Relaxed structures from a DFT study of Ir on Pb's site in PbS (Fm-3m)

They can include metastable forms and reference structures, such as a clean host or a free molecule. Learned potentials proposed many of the starting structures, and made any amorphous part.

A periodic cell (IrPb26S27, charge +2, net moment 1 μB), relaxed in HSE06:
54
Lattice="8.9129 0 -8.9129 0 8.9129 -8.9129 8.9129 8.9129 0" pbc="T T T"
S 8.943 8.919 -15.386
Pb 14.85 11.896 -14.864
Pb 11.898 14.853 -14.852
S 14.895 14.875 -14.93
S 11.906 11.899 -14.845
Pb 8.913 2.946 -11.851
Pb 5.96 5.95 -11.877
S 8.876 5.982 -11.865
S 5.954 8.904 -11.881
Pb 8.936 8.927 -11.899
Pb 14.878 8.927 -11.87
Pb 11.885 11.896 -11.899
S 14.847 11.862 -11.902
S 11.817 14.874 -11.854
S 11.813 8.92 -11.828
S 8.89 11.857 -11.845
Pb 8.93 14.907 -11.829
S 5.976 5.981 -8.96
S 15.379 8.922 -8.952
S 8.917 2.416 -8.918
Pb 5.986 2.944 -8.922
Pb 2.947 5.986 -8.906
Pb 8.934 6.01 -8.9
S 11.834 5.982 -8.904
S 2.452 8.92 -8.894
Pb 5.939 8.927 -8.899
S 8.919 8.921 -8.917
Pb 11.903 8.916 -8.931
Pb 8.912 11.83 -8.922
S 5.989 11.857 -8.945
S 11.845 11.859 -8.889
Pb 6.003 14.905 -8.905
S 8.91 15.427 -8.928
Pb 5.96 0.007 -5.957
Pb 8.913 2.936 -5.996
Pb 2.973 2.981 -5.95
S 6.001 2.965 -5.996
Pb 0.016 5.985 -5.974
S 8.934 5.982 -6.006
Pb 2.959 8.917 -5.963
S 6.009 8.921 -6.021
S 11.867 8.935 -5.97
S 8.947 11.857 -5.988
Pb 5.957 5.946 -5.929
S 2.973 5.975 -5.949
Pb 8.904 8.916 -5.929
Pb 2.967 0.01 -2.962
Pb 5.946 2.988 -2.976
Pb 2.994 5.947 -2.965
S 5.915 5.939 -3.006
S 2.926 2.964 -2.923
S 8.884 8.922 -2.46
Ir 0.002 0.008 -0.009
Pb 2.929 2.938 -0.01

A periodic cell (IrPb26S27, charge +1), relaxed in HSE06:
54
Lattice="8.9129 0 -8.9129 0 8.9129 -8.9129 8.9129 8.9129 0" pbc="T T T"
S 8.944 8.909 -15.393
Pb 5.977 8.913 -14.885
S 11.893 11.87 -14.855
Pb 14.857 11.899 -14.854
Pb 11.896 14.857 -14.851
S 14.887 14.878 -14.908
Pb 5.954 5.947 -11.879
S 8.887 5.981 -11.866
Pb 2.951 8.914 -11.856
S 5.938 8.907 -11.889
Pb 8.928 8.919 -11.892
Pb 11.892 11.899 -11.89
S 14.849 11.862 -11.895
S 11.838 14.877 -11.861
Pb 8.913 2.939 -11.824
S 11.812 8.912 -11.832
S 8.896 11.833 -11.839
Pb 8.919 14.898 -11.813
S 8.919 2.411 -8.914
Pb 6.008 2.938 -8.92
Pb 11.823 2.934 -8.912
S 5.97 5.979 -8.944
Pb 8.926 6.005 -8.905
S 11.826 5.982 -8.907
S 2.443 8.91 -8.893
Pb 5.941 8.919 -8.907
S 8.917 8.92 -8.915
Pb 11.899 8.918 -8.921
S 15.384 8.908 -8.948
S 5.993 11.832 -8.936
S 11.848 11.834 -8.901
Pb 8.916 11.851 -8.916
Pb 6.019 14.898 -8.914
Pb 11.836 14.894 -8.909
S 8.904 15.407 -8.93
S 5.983 2.941 -5.987
Pb 8.923 2.934 -6.011
S 2.968 5.96 -5.953
S 8.926 5.981 -6.007
Pb 2.942 8.914 -5.978
S 6.008 8.911 -6.014
S 11.881 8.915 -5.96
S 8.933 11.834 -5.983
Pb 8.926 14.894 -5.996
Pb 2.976 2.973 -5.944
Pb 5.95 5.933 -5.938
Pb 8.91 8.919 -5.927
Pb 5.945 2.972 -2.973
Pb 2.981 5.933 -2.969
S 5.926 5.951 -2.991
S 2.932 2.942 -2.938
Pb 5.98 8.915 -2.938
S 8.879 8.909 -2.452
Ir 8.914 8.911 -0.007

A periodic cell (IrPb26S27, net moment 1 μB), relaxed in HSE06 with forces of up to 0.16 eV/Å left:
54
Lattice="8.9129 0 -8.9129 0 8.9129 -8.9129 8.9129 8.9129 0" pbc="T T T"
Pb 5.989 8.919 -14.882
Pb 8.946 11.821 -14.853
S 11.806 11.89 -14.897
S 14.786 14.858 -14.923
Pb 8.944 5.966 -14.824
Pb 11.865 8.877 -14.763
Pb 11.938 14.834 -14.836
S 8.879 8.905 -14.651
S 8.865 5.754 -11.995
S 14.788 11.852 -11.95
S 11.881 14.723 -12.012
Pb 11.87 17.724 -11.952
Pb 5.98 5.909 -11.889
S 11.951 8.832 -11.929
S 5.945 8.869 -11.923
Pb 8.874 8.906 -11.899
S 8.839 11.761 -11.924
Pb 11.942 11.856 -11.888
Pb 8.939 14.765 -11.909
Pb 14.861 8.89 -11.81
Pb 5.963 11.857 -11.833
Pb 8.963 2.917 -11.736
Ir 10.195 17.024 -9.528
S 8.83 15.219 -9.101
S 5.846 5.97 -8.995
S 11.821 6.02 -9.015
S 14.695 8.937 -8.978
S 5.864 11.915 -8.989
S 11.793 11.881 -8.978
Pb 6.035 2.972 -8.876
S 8.859 3.221 -8.948
Pb 11.907 3.151 -8.855
Pb 8.918 5.96 -8.888
Pb 14.897 6.093 -8.917
Pb 11.908 8.949 -8.891
Pb 5.98 8.982 -8.868
Pb 11.942 14.749 -8.907
S 2.997 9.247 -8.789
Pb 8.928 11.939 -8.822
S 8.798 9.159 -8.659
S 5.88 2.973 -6.012
S 2.881 5.936 -6.016
S 8.828 5.961 -6.023
S 5.878 8.911 -5.988
S 11.83 8.914 -6.007
S 8.851 11.919 -5.965
Pb 3 2.956 -5.891
Pb 5.974 5.96 -5.934
Pb 8.902 8.949 -5.922
Pb 5.978 11.881 -5.91
S 2.893 2.887 -3.002
Pb 3.004 5.903 -2.985
S 5.869 5.908 -3.037
S 8.95 8.643 -2.455

A periodic cell (IrPb26S27, charge -1), relaxed in HSE06 with forces of up to 0.16 eV/Å left:
54
Lattice="8.9129 0 -8.9129 0 8.9129 -8.9129 8.9129 8.9129 0" pbc="T T T"
S 11.802 11.903 -14.899
Pb 11.937 14.859 -14.854
S 14.789 14.863 -14.925
Pb 11.832 8.895 -14.809
Pb 8.94 11.833 -14.838
S 8.873 8.916 -14.656
S 8.876 5.766 -11.988
S 11.912 14.725 -12.02
Pb 5.998 5.911 -11.883
S 5.991 8.867 -11.932
Pb 8.875 8.898 -11.902
S 11.972 8.85 -11.933
S 8.851 11.771 -11.906
Pb 11.94 11.833 -11.873
S 14.809 11.849 -11.949
Pb 8.953 14.796 -11.87
Pb 14.861 8.878 -11.821
Pb 5.957 11.847 -11.832
Pb 11.776 17.666 -11.822
Pb 8.966 2.902 -11.733
Ir 10.121 17.066 -9.481
S 8.818 15.18 -9.073
S 5.89 5.969 -8.999
S 11.828 5.99 -9.011
S 14.705 8.952 -8.97
S 5.878 11.934 -8.987
S 11.791 11.869 -8.99
Pb 11.897 14.82 -8.957
Pb 6.008 2.963 -8.876
Pb 11.902 3.104 -8.858
S 8.852 3.203 -8.936
Pb 8.919 5.958 -8.896
Pb 14.909 6.093 -8.919
Pb 11.903 8.943 -8.903
Pb 5.974 8.961 -8.91
S 3.051 9.201 -8.803
Pb 8.945 11.931 -8.836
S 8.829 9.141 -8.651
S 5.871 2.98 -6.008
S 2.886 5.942 -6.026
S 8.823 5.973 -6.02
S 5.879 8.919 -5.982
S 11.846 8.917 -6.016
Pb 14.866 8.922 -5.971
S 8.845 11.932 -5.966
Pb 2.983 2.955 -5.891
Pb 0.041 5.976 -5.936
Pb 5.957 5.97 -5.945
Pb 8.918 8.943 -5.921
Pb 5.989 11.871 -5.918
S 5.888 5.892 -3.052
S 2.904 2.911 -3.008
Pb 2.999 5.904 -2.986
S 8.916 8.665 -2.456

A periodic cell (IrPb26S27, charge -2, net moment 1 μB), relaxed in HSE06:
54
Lattice="8.9129 0 -8.9129 0 8.9129 -8.9129 8.9129 8.9129 0" pbc="T T T"
Pb 8.948 6.009 -14.854
Pb 11.823 8.893 -14.854
S 11.809 11.887 -14.915
Pb 11.926 14.853 -14.881
S 14.795 14.852 -14.901
Pb 8.937 11.854 -14.83
S 8.858 8.938 -14.661
S 8.887 5.834 -11.952
S 11.932 8.858 -11.962
S 11.933 14.718 -12.048
Pb 6.019 5.934 -11.856
S 5.995 8.892 -11.903
Pb 8.89 8.909 -11.894
S 8.883 11.82 -11.894
Pb 11.926 11.817 -11.859
S 14.835 11.861 -11.928
Pb 14.881 8.881 -11.814
Pb 5.974 11.859 -11.823
Pb 9.02 14.883 -11.795
Pb 11.777 17.684 -11.804
Pb 8.961 2.916 -11.736
Ir 10.051 17.04 -9.616
S 11.855 5.926 -9.01
S 5.953 5.97 -8.957
S 11.793 11.828 -8.987
S 5.869 11.937 -8.952
Pb 11.841 14.906 -8.976
S 8.812 15.103 -8.983
Pb 5.993 2.97 -8.875
Pb 11.868 3.022 -8.891
S 8.833 3.185 -8.906
Pb 8.914 5.949 -8.883
Pb 14.885 6.056 -8.913
Pb 5.979 8.942 -8.916
Pb 11.885 8.931 -8.917
S 14.687 8.962 -8.92
Pb 8.944 11.913 -8.853
S 3.032 9.068 -8.836
S 8.803 9.098 -8.711
Pb 5.964 0.013 -5.953
S 5.874 2.983 -5.987
S 2.897 5.931 -6.024
S 8.84 5.954 -5.987
S 11.854 8.908 -6.045
Pb 2.982 2.95 -5.916
Pb 5.975 5.981 -5.929
S 5.878 8.923 -5.938
Pb 8.938 8.926 -5.915
Pb 5.984 11.872 -5.907
S 8.846 11.928 -5.946
S 2.929 2.925 -3.029
Pb 3.001 5.924 -2.962
S 5.9 5.902 -3.022
S 8.871 8.79 -2.692

A periodic cell (IrPb26S27, charge -3), relaxed in HSE06:
54
Lattice="8.9129 0 -8.9129 0 8.9129 -8.9129 8.9129 8.9129 0" pbc="T T T"
Pb 9.001 6.064 -14.855
Pb 11.839 8.899 -14.869
S 11.816 11.854 -14.902
S 14.815 14.895 -14.892
Pb 6.004 8.978 -14.831
S 8.857 9.001 -14.761
Pb 8.948 11.898 -14.81
Pb 14.91 11.923 -14.81
Pb 11.926 14.887 -14.84
S 11.937 14.755 -12.07
S 11.909 8.934 -11.951
S 8.867 5.938 -11.935
Pb 6.046 6.032 -11.851
S 5.959 8.967 -11.906
Pb 8.887 8.973 -11.887
Pb 11.888 11.831 -11.864
S 8.871 11.891 -11.909
S 14.808 11.915 -11.913
Pb 8.944 3.025 -11.789
Pb 11.929 5.963 -11.846
Pb 14.873 8.975 -11.818
Pb 5.996 11.941 -11.787
Pb 9.146 15.132 -11.563
Pb 11.649 17.645 -11.584
Ir 10.245 16.464 -9.219
S 11.852 5.94 -9.018
S 6.072 6.128 -8.971
S 11.695 11.761 -8.98
Pb 6.037 2.998 -8.856
Pb 11.819 3.04 -8.884
S 8.785 3.141 -8.929
Pb 8.938 6.001 -8.854
Pb 14.821 6.105 -8.865
Pb 11.864 8.917 -8.878
Pb 5.989 8.98 -8.916
S 8.803 9.02 -8.927
S 14.691 9.072 -8.921
Pb 8.915 11.883 -8.878
S 5.805 12.027 -8.931
Pb 3.196 5.738 -8.809
S 2.968 9.108 -8.832
S 8.697 14.822 -8.814
S 5.88 3.01 -5.96
S 2.955 5.872 -5.955
S 8.865 5.978 -5.984
S 11.848 8.897 -5.985
S 8.846 11.948 -5.965
Pb 8.957 8.95 -5.945
S 5.871 8.965 -5.927
Pb 2.988 2.928 -5.832
Pb 6.048 6.027 -5.831
S 8.841 9.024 -3.152
S 2.911 2.989 -3.005
S 5.896 5.979 -3.006

A periodic cell (IrPb26S27, charge +3, net moment 2 μB), relaxed in HSE06:
54
Lattice="8.9129 0 -8.9129 0 8.9129 -8.9129 8.9129 8.9129 0" pbc="T T T"
S 8.906 8.916 -15.417
Pb 14.84 11.906 -14.853
Pb 11.889 14.834 -14.859
S 14.893 14.881 -14.909
S 11.897 11.87 -14.849
Pb 5.954 5.927 -11.88
S 5.953 8.907 -11.881
Pb 8.934 8.919 -11.879
S 11.871 8.912 -11.873
Pb 11.893 11.906 -11.905
S 14.852 11.851 -11.892
S 11.837 14.881 -11.853
S 8.889 5.972 -11.848
S 8.896 11.839 -11.841
Pb 8.927 14.896 -11.837
S 8.915 2.4 -8.917
Pb 5.981 2.938 -8.91
S 5.987 5.97 -8.944
Pb 8.926 5.992 -8.907
S 11.836 5.984 -8.903
S 2.418 8.917 -8.926
Pb 5.957 8.919 -8.899
S 8.916 8.914 -8.917
Pb 11.875 8.91 -8.934
S 15.413 8.907 -8.911
S 5.991 11.84 -8.937
Pb 8.909 11.838 -8.924
S 11.841 11.854 -8.894
Pb 5.993 14.895 -8.905
Pb 11.852 14.889 -8.919
S 8.913 15.427 -8.92
Pb 5.951 0.001 -5.953
S 5.99 2.944 -5.985
Pb 8.904 2.932 -5.994
Pb 2.968 2.989 -5.952
S 8.932 5.986 -5.998
Pb 2.933 8.914 -5.989
S 5.958 8.913 -5.965
Pb 8.899 8.91 -5.955
S 11.874 8.92 -5.956
S 8.94 11.852 -5.99
Pb 8.912 14.888 -5.98
Pb 5.939 5.92 -5.926
S 2.975 5.973 -5.945
Pb 2.969 0.003 -2.968
Pb 5.945 2.995 -2.975
Pb 2.994 5.921 -2.981
S 5.93 5.954 -2.989
Pb 0.01 2.939 -2.937
S 2.935 2.945 -2.93
Pb 5.986 8.911 -2.933
S 8.923 8.908 -2.421
Pb 2.928 2.932 -0.016
Ir 8.915 8.914 -0.007

A periodic cell (IrPb26S27, charge -1, net moment 2 μB), relaxed in HSE06:
54
Lattice="8.9129 0 -8.9129 0 8.9129 -8.9129 8.9129 8.9129 0" pbc="T T T"
Pb 6 8.924 -14.872
S 11.832 11.878 -14.908
Pb 11.929 14.84 -14.876
S 14.823 14.866 -14.889
Pb 8.947 6.01 -14.827
Pb 11.849 8.898 -14.839
Pb 8.942 11.851 -14.838
S 8.886 8.935 -14.677
S 11.935 14.742 -11.996
Pb 6.018 5.936 -11.863
S 8.906 5.91 -11.923
S 5.969 8.891 -11.897
Pb 8.905 8.924 -11.898
S 11.925 8.857 -11.949
Pb 11.925 11.833 -11.858
S 8.894 11.871 -11.894
S 14.839 11.866 -11.907
Pb 11.872 17.72 -11.857
Pb 8.96 2.986 -11.766
Pb 14.849 8.906 -11.817
Pb 5.985 11.883 -11.829
Pb 9.038 14.868 -11.849
Ir 9.725 17.052 -9.742
S 11.881 5.903 -8.974
S 11.813 11.87 -8.967
Pb 11.9 14.863 -8.954
Pb 6.012 2.956 -8.866
Pb 11.849 2.978 -8.892
S 8.855 3.182 -8.911
S 5.936 5.937 -8.945
Pb 8.927 5.936 -8.883
Pb 14.869 6.024 -8.89
S 2.818 8.918 -8.907
Pb 5.954 8.938 -8.899
Pb 11.902 8.925 -8.89
S 14.666 8.93 -8.916
S 5.867 11.913 -8.943
Pb 8.932 11.89 -8.856
S 8.874 15.062 -8.916
S 8.748 9.086 -8.759
S 5.9 2.983 -5.973
S 2.928 5.928 -6.009
S 8.877 5.947 -5.98
S 11.857 8.897 -5.992
Pb 2.994 2.957 -5.907
Pb 5.985 5.965 -5.913
S 5.889 8.927 -5.929
Pb 8.929 8.931 -5.945
Pb 5.986 11.874 -5.908
S 8.87 11.919 -5.946
S 2.946 2.915 -3.015
Pb 3.017 5.922 -2.962
S 5.931 5.922 -2.991
S 8.88 8.933 -2.823

A periodic cell (IrPb26S27, net moment 3 μB), relaxed in HSE06:
54
Lattice="8.9129 0 -8.9129 0 8.9129 -8.9129 8.9129 8.9129 0" pbc="T T T"
Pb 6.022 8.918 -14.886
Pb 8.945 11.823 -14.864
S 11.837 11.893 -14.887
S 14.819 14.861 -14.899
Pb 8.943 5.986 -14.834
Pb 11.871 8.887 -14.795
Pb 11.926 14.829 -14.846
S 8.892 8.907 -14.665
S 11.882 14.77 -11.975
Pb 11.941 17.768 -11.967
Pb 5.982 5.922 -11.871
S 8.885 5.869 -11.934
S 5.939 8.889 -11.907
Pb 8.895 8.908 -11.912
S 11.904 8.858 -11.915
S 8.87 11.851 -11.912
Pb 11.93 11.861 -11.879
S 14.816 11.867 -11.922
Pb 8.966 14.757 -11.932
Pb 8.953 2.967 -11.771
Pb 14.843 8.902 -11.815
Pb 5.971 11.875 -11.838
Ir 9.807 17.157 -9.649
S 5.906 5.935 -8.958
S 11.864 5.94 -8.975
S 5.873 11.905 -8.951
S 8.894 15.137 -8.966
Pb 6.031 2.955 -8.876
Pb 11.878 3.043 -8.892
S 8.869 3.205 -8.931
Pb 8.926 5.929 -8.888
Pb 14.889 6.031 -8.894
Pb 11.924 8.926 -8.887
S 14.68 8.919 -8.93
Pb 5.98 8.957 -8.881
S 11.814 11.886 -8.947
Pb 11.937 14.759 -8.92
S 2.837 9.003 -8.847
Pb 8.919 11.885 -8.839
S 8.769 9.101 -8.742
S 5.902 2.974 -5.987
S 2.923 5.941 -6
S 8.867 5.932 -5.966
S 11.85 8.915 -5.963
S 8.871 11.908 -5.955
Pb 2.997 2.965 -5.908
Pb 5.977 5.955 -5.929
S 5.892 8.92 -5.944
Pb 8.92 8.939 -5.947
Pb 5.979 11.88 -5.912
S 2.922 2.914 -2.997
Pb 3.009 5.912 -2.965
S 5.911 5.925 -3.009
S 8.89 8.859 -2.746

A periodic cell (IrPb26S27, net moment 1 μB), relaxed in HSE06:
54
Lattice="8.9129 0 -8.9129 0 8.9129 -8.9129 8.9129 8.9129 0" pbc="T T T"
Pb 6.004 8.918 -14.881
S 11.823 11.893 -14.891
Pb 11.942 14.842 -14.857
S 14.811 14.869 -14.918
Pb 8.953 5.981 -14.821
Pb 11.874 8.911 -14.79
Pb 8.947 11.825 -14.85
S 8.896 8.901 -14.662
S 8.877 5.845 -11.982
S 11.88 14.756 -11.989
Pb 5.996 5.913 -11.879
S 5.953 8.877 -11.921
Pb 8.901 8.906 -11.913
S 11.92 8.86 -11.92
S 8.867 11.838 -11.917
Pb 11.94 11.844 -11.865
S 14.81 11.855 -11.928
Pb 8.983 14.77 -11.931
Pb 11.924 17.726 -11.908
Pb 8.962 2.955 -11.761
Pb 14.838 8.893 -11.811
Pb 5.971 11.865 -11.835
Ir 9.837 17.153 -9.55
S 8.845 15.213 -9.052
S 5.907 5.923 -8.981
S 11.855 5.961 -8.987
S 5.87 11.895 -8.966
S 11.805 11.9 -8.967
Pb 11.939 14.805 -8.954
Pb 6.022 2.952 -8.872
Pb 11.883 3.054 -8.863
S 8.87 3.202 -8.941
Pb 8.932 5.924 -8.886
Pb 14.85 6.043 -8.9
Pb 11.913 8.928 -8.886
S 14.675 8.913 -8.947
Pb 5.966 8.951 -8.886
S 2.884 9.066 -8.857
Pb 8.923 11.888 -8.826
S 8.785 9.129 -8.691
S 5.897 2.977 -5.997
S 2.914 5.947 -6.021
S 8.858 5.942 -6.008
S 5.884 8.921 -5.959
S 11.85 8.909 -5.962
S 8.869 11.905 -5.96
Pb 3.004 2.965 -5.899
Pb 5.967 5.954 -5.933
Pb 8.924 8.932 -5.936
Pb 5.995 11.867 -5.908
S 2.917 2.908 -3.003
Pb 3.022 5.906 -2.977
S 5.901 5.91 -3.032
S 8.909 8.793 -2.591

A periodic cell (IrPb26S27, charge +3), relaxed in DD-RSH-CAM:
54
Lattice="8.9129 0 -8.9129 0 8.9129 -8.9129 8.9129 8.9129 0" pbc="T T T"
Ir 8.92 8.921 -17.819
Pb 14.92 14.93 -17.804
S 8.948 8.925 -15.382
Pb 8.931 6.009 -14.878
Pb 5.969 8.923 -14.857
Pb 14.849 11.882 -14.854
S 14.918 14.856 -14.913
S 11.91 11.935 -14.827
Pb 11.9 14.875 -14.84
Pb 5.964 5.97 -11.86
Pb 11.908 5.962 -11.868
Pb 2.969 8.925 -11.856
S 5.959 8.895 -11.862
Pb 8.939 8.933 -11.878
Pb 14.885 8.931 -11.852
Pb 5.941 11.881 -11.883
Pb 11.884 11.882 -11.889
S 14.858 11.88 -11.882
S 8.883 5.944 -11.815
S 11.81 8.92 -11.809
S 8.89 11.869 -11.833
Pb 8.934 14.931 -11.817
S 11.824 14.856 -11.821
S 8.909 2.404 -8.914
Pb 5.983 2.926 -8.91
S 6.015 5.943 -8.942
Pb 2.947 6.009 -8.895
S 11.852 5.974 -8.875
Pb 8.931 6.053 -8.894
S 2.444 8.926 -8.88
Pb 5.952 8.932 -8.887
S 8.924 8.924 -8.902
Pb 11.902 8.915 -8.911
S 15.395 8.916 -8.935
Pb 2.922 11.826 -8.92
Pb 8.913 11.797 -8.912
S 5.992 11.867 -8.935
S 11.829 11.898 -8.866
S 8.932 15.439 -8.896
Pb 8.906 2.912 -5.993
S 6.017 2.987 -5.987
S 8.951 5.972 -5.975
S 6.021 8.921 -6.011
S 11.869 8.947 -5.96
S 8.96 11.897 -5.992
S 2.985 5.959 -5.927
Pb 5.958 5.961 -5.918
Pb 2.968 8.913 -5.946
Pb 8.914 8.914 -5.918
Pb 11.881 11.88 -5.947
S 5.931 5.905 -2.982
Pb 0.002 2.926 -2.93
S 2.925 2.987 -2.897
S 8.887 8.917 -2.431

A periodic cell (IrPb26S27, charge +2, net moment 1 μB), relaxed in DD-RSH-CAM:
54
Lattice="8.9129 0 -8.9129 0 8.9129 -8.9129 8.9129 8.9129 0" pbc="T T T"
Pb 14.924 14.921 -17.818
S 8.94 8.918 -15.395
S 11.899 11.905 -14.85
Pb 14.852 11.896 -14.859
S 14.893 14.875 -14.923
Pb 11.9 14.867 -14.846
Pb 5.958 5.961 -11.875
S 8.878 5.976 -11.857
S 5.953 8.903 -11.883
Pb 8.928 8.924 -11.904
Pb 14.886 8.93 -11.862
Pb 11.889 11.897 -11.895
S 14.855 11.872 -11.894
S 11.824 14.875 -11.854
S 11.815 8.919 -11.827
S 8.894 11.862 -11.84
Pb 8.932 14.922 -11.823
S 5.983 5.975 -8.956
S 8.913 2.408 -8.922
Pb 2.944 5.997 -8.906
Pb 8.926 6.002 -8.905
S 11.829 5.979 -8.907
S 2.442 8.918 -8.898
Pb 5.934 8.922 -8.907
S 8.919 8.921 -8.917
Pb 11.907 8.922 -8.923
S 15.386 8.924 -8.948
Pb 8.919 11.836 -8.918
Pb 14.901 11.845 -8.923
S 5.995 11.862 -8.941
S 11.839 11.864 -8.893
S 8.916 15.435 -8.925
Pb 5.967 0.009 -5.965
Pb 8.911 2.921 -6.002
S 5.996 2.965 -5.995
Pb 0.017 5.997 -5.979
S 2.967 5.965 -5.957
S 8.929 5.978 -6.01
Pb 2.953 8.914 -5.971
S 6.01 8.92 -6.02
S 11.869 8.936 -5.968
S 8.944 11.863 -5.994
Pb 11.885 11.882 -5.952
Pb 5.951 5.945 -5.934
Pb 8.913 8.92 -5.923
Pb 2.958 0.009 -2.956
Pb 5.943 2.974 -2.981
Pb 2.99 5.946 -2.971
S 5.921 5.933 -3.002
S 2.929 2.964 -2.928
Pb 8.913 11.845 -2.936
S 8.887 8.924 -2.451
Pb 2.922 2.922 -0.011
Ir 8.913 8.92 -0.009

A periodic cell (IrPb26S27, charge +1), relaxed in DD-RSH-CAM:
54
Lattice="8.9129 0 -8.9129 0 8.9129 -8.9129 8.9129 8.9129 0" pbc="T T T"
S 8.945 8.91 -15.391
Pb 5.978 8.913 -14.886
S 11.893 11.87 -14.854
Pb 14.859 11.899 -14.856
Pb 11.897 14.858 -14.85
S 14.888 14.88 -14.909
Pb 5.953 5.947 -11.88
S 8.887 5.983 -11.865
Pb 2.949 8.914 -11.856
S 5.939 8.907 -11.888
Pb 8.927 8.918 -11.898
Pb 11.89 11.899 -11.888
S 14.849 11.861 -11.896
S 11.837 14.88 -11.859
Pb 8.912 2.94 -11.824
S 11.811 8.912 -11.831
S 8.895 11.831 -11.839
Pb 8.918 14.897 -11.814
S 8.92 2.411 -8.913
Pb 6.008 2.939 -8.922
Pb 11.824 2.936 -8.91
S 5.97 5.981 -8.945
Pb 8.926 6.003 -8.906
S 11.827 5.984 -8.906
S 2.445 8.911 -8.892
Pb 5.935 8.918 -8.907
S 8.918 8.92 -8.915
Pb 11.905 8.917 -8.921
S 15.383 8.908 -8.949
S 5.993 11.829 -8.937
S 11.848 11.831 -8.9
Pb 8.917 11.856 -8.916
Pb 6.018 14.896 -8.915
Pb 11.836 14.893 -8.907
S 8.904 15.408 -8.93
S 5.984 2.938 -5.989
Pb 8.924 2.936 -6.01
S 2.969 5.961 -5.952
S 8.927 5.983 -6.007
Pb 2.947 8.914 -5.973
S 6.009 8.911 -6.014
S 11.879 8.915 -5.961
S 8.934 11.831 -5.983
Pb 8.927 14.892 -5.997
Pb 2.977 2.973 -5.944
Pb 5.952 5.933 -5.939
Pb 8.911 8.918 -5.921
Pb 5.944 2.971 -2.974
Pb 2.98 5.933 -2.968
S 5.925 5.952 -2.992
S 2.931 2.94 -2.936
Pb 5.976 8.915 -2.942
S 8.879 8.909 -2.453
Ir 8.914 8.911 -0.007

A periodic cell (IrPb26S27, net moment 1 μB), relaxed in DD-RSH-CAM with forces of up to 0.15 eV/Å left:
54
Lattice="8.9129 0 -8.9129 0 8.9129 -8.9129 8.9129 8.9129 0" pbc="T T T"
Pb 5.992 8.92 -14.885
Pb 8.943 11.82 -14.853
S 11.807 11.887 -14.898
S 14.786 14.857 -14.923
Pb 8.943 5.966 -14.823
Pb 11.862 8.879 -14.778
Pb 11.934 14.837 -14.836
S 8.879 8.903 -14.651
S 8.866 5.751 -11.993
S 14.789 11.855 -11.951
S 11.882 14.718 -12.011
Pb 11.878 17.726 -11.953
Pb 5.982 5.91 -11.891
S 11.958 8.834 -11.933
S 5.954 8.871 -11.925
Pb 8.883 8.903 -11.893
S 8.843 11.766 -11.92
Pb 11.94 11.852 -11.89
Pb 8.941 14.765 -11.909
Pb 14.867 8.891 -11.813
Pb 5.964 11.857 -11.836
Pb 8.962 2.907 -11.738
Ir 10.193 16.985 -9.519
S 8.817 15.191 -9.092
S 5.839 5.968 -8.996
S 11.813 6.041 -9.014
S 14.697 8.938 -8.979
S 5.862 11.915 -8.989
S 11.792 11.902 -8.976
Pb 6.037 2.97 -8.879
Pb 11.901 3.147 -8.858
S 8.861 3.223 -8.947
Pb 8.92 5.972 -8.89
Pb 14.891 6.088 -8.916
Pb 5.971 8.981 -8.873
Pb 11.902 8.953 -8.896
Pb 11.953 14.746 -8.901
S 2.993 9.257 -8.802
Pb 8.921 11.944 -8.823
S 8.801 9.157 -8.658
S 5.881 2.974 -6.013
S 2.882 5.932 -6.014
S 8.828 5.96 -6.024
S 5.875 8.911 -5.993
S 11.829 8.913 -6.003
S 8.852 11.919 -5.965
Pb 2.997 2.958 -5.889
Pb 5.972 5.96 -5.931
Pb 8.899 8.951 -5.917
Pb 5.979 11.883 -5.912
S 2.894 2.889 -3.001
Pb 3.003 5.907 -2.983
S 5.869 5.911 -3.036
S 8.964 8.653 -2.435

A periodic cell (IrPb26S27, charge -1), relaxed in DD-RSH-CAM:
54
Lattice="8.9129 0 -8.9129 0 8.9129 -8.9129 8.9129 8.9129 0" pbc="T T T"
S 11.799 11.9 -14.902
Pb 11.927 14.858 -14.861
S 14.789 14.862 -14.928
Pb 8.941 5.987 -14.848
Pb 11.828 8.903 -14.816
Pb 8.934 11.839 -14.843
S 8.875 8.921 -14.64
S 8.884 5.774 -11.98
S 11.902 14.723 -12.02
Pb 6.003 5.916 -11.884
S 11.962 8.847 -11.931
S 5.994 8.87 -11.932
Pb 8.876 8.896 -11.895
S 8.86 11.777 -11.91
Pb 11.937 11.825 -11.875
S 14.816 11.847 -11.949
Pb 8.948 14.788 -11.881
Pb 14.862 8.873 -11.822
Pb 5.958 11.844 -11.836
Pb 11.794 17.672 -11.822
Pb 8.963 2.896 -11.72
Ir 10.123 17.038 -9.474
S 8.82 15.169 -9.077
S 5.891 5.971 -8.993
S 11.818 6.001 -9.005
S 14.695 8.959 -8.959
S 5.883 11.937 -8.978
S 11.794 11.888 -8.981
Pb 11.907 14.821 -8.965
Pb 6.014 2.964 -8.887
Pb 11.896 3.111 -8.871
S 8.853 3.219 -8.923
Pb 8.922 5.964 -8.894
Pb 14.896 6.086 -8.929
Pb 11.891 8.944 -8.91
Pb 5.981 8.965 -8.919
S 3.04 9.204 -8.821
Pb 8.938 11.923 -8.849
S 8.832 9.123 -8.661
S 5.876 2.976 -6.013
S 2.888 5.938 -6.024
S 8.83 5.968 -6.012
S 5.873 8.922 -5.987
S 11.85 8.913 -6.004
Pb 14.871 8.922 -5.969
S 8.849 11.932 -5.96
Pb 2.984 2.949 -5.893
Pb 5.966 5.968 -5.944
Pb 8.912 8.936 -5.93
Pb 5.978 11.874 -5.919
S 5.893 5.891 -3.053
S 2.905 2.911 -3.012
Pb 2.999 5.907 -2.972
S 8.935 8.663 -2.433
